Computed values

crystal & symmetry & system & expt. & theory & result \\
\hline
Sr2CrNbO6 & Fm-3m & - & - & HSE06 & calculated E_g (direct) 3.64 eV; calculated density 5.68 g/cm³ \\
thallium tetrafluoroborate & F4̄3m & - & - & PBE & calculated density 4.40 g/cm³; ΔE vs. competing phases 23 meV per atom; cohesive energy 4.77 eV/atom \\
K6Ti2S9 & P2 & - & - & r2SCAN+rVV10 & ΔH_f -1.37 eV/atom \\
chromium(II) oxide & C2/m & - & - & r2SCAN+U & calculated density 4.82 g/cm³; ΔE vs. competing phases 241 meV per atom \\
CrTeI & Pmmn & - & - & PBE & ΔH_f -0.31 eV/atom \\
Br₆InRb₂Tl & Fm3̄m & - & - & r2SCAN+rVV10 & ΔH_f -1.37 eV/atom \\
Li2V(PO4)F2 & P1 & element: Li & - & r2SCAN+U & calculated E_g (Li fully extracted) 1.77 eV \\
FeCl2 & C2/m & - & FeCl2 (R-3m): saturation moment per atom 1.467 μB (single crystal, in a saturating field, 4.2 K, saturation magnetisation above the metamagnetic transition) & r2SCAN+U+rVV10 & magnetization M 0.00 μB/atom \\
InPt₂Zr & P6₃/mmc & - & - & r²SCAN & magnetization M 0.00 μB/atom \\
LuRu & Pm3̄m & - & volume 18.45 Å³/atom (diffraction) & r²SCAN & mean atomic volume 18.2 A^3/atom \\
LiMnSb & P4₂22 & - & - & r²SCAN & calculated density 4.55 g/cm³; cohesive energy 2.92 eV/atom \\
LiMn2Zn2P3 & P3m1 & - & - & r2SCAN+rVV10 & mean atomic volume 17.2 A^3/atom \\